DFT (LDA) gives In2Bi in P6/mmm (remark: doubtful: it relaxed to a cell whose proportions differ from the given one's by over 8%) a volume of 27.2 Å³ per atom. PET-MAD-S 1.6 (machine-learned potential) gives CdPb in P-6m2 a lowest optical phonon at the zone centre (negative if imaginary) of 29.74 cm⁻¹. DFT-PBE predicts that Hg3STe2 in I-4m2 has a density of 7.362 g/cm³, a mean distance to the nearest neighbour of 2.761 Å, a lattice constant a of 4.575 Å, a lattice constant c of 19.16 Å and a mean distance from the Hg site to its 4 nearest neighbours of 2.793 Å. DFT (LDA) gives a free-standing 2D crystal of SeTeZr a work function of 5.13 eV. SCAN gives BH2O3RbZn2 in #155 (in the unit cell of RbZn2BO3F2) a hole mass (harmonic mean over directions) of 3.826 m_e. mBJ gives MgCd2Se3 in P21 (+1% uniaxial strain along [010], other dimensions held) a hole mass (harmonic mean over directions) of 0.594 m_e. HSE03 predicts that S5Se3Sn4 in #156 ((0001) in-plane biaxial strain of +3%) (remark: doubtful: the step to a band edge, which was taken from another method's bands, may not hold here) has a theoretical band gap of 1.00 eV. In the lab, unstrained SnS1.25Se0.75 (alloy, P-3m1) shows an optical gap of 1.71 eV (300 K, piezoreflectance). DFT-PBEsol gives YScO3 in R3c (on the lattice of YLuO3) (remark: doubtful) a theoretical band gap of 4.32 eV. When YScO3 (amorphous) is measured, the band gap is 6.0 eV (film). SevenNet-l3i5 (machine-learned potential) predicts that In4P3Sb in #215 has a volume of 28.8 Å³ per atom. DFT-PBE predicts that Mg3ZnO4 in R-3m (+0.5% uniaxial strain along [0001]) has a volume of 9.8 Å³ per atom. PBE+U gives NiVFeO4 in Cc a largest spin moment on one atom of 4.270 μB. rVV10 gives ottemannite tin sesquisulfide in #62 ((010) in-plane biaxial strain of +2%) a lowest optical phonon at the zone centre (negative if imaginary) of 26.53 cm⁻¹.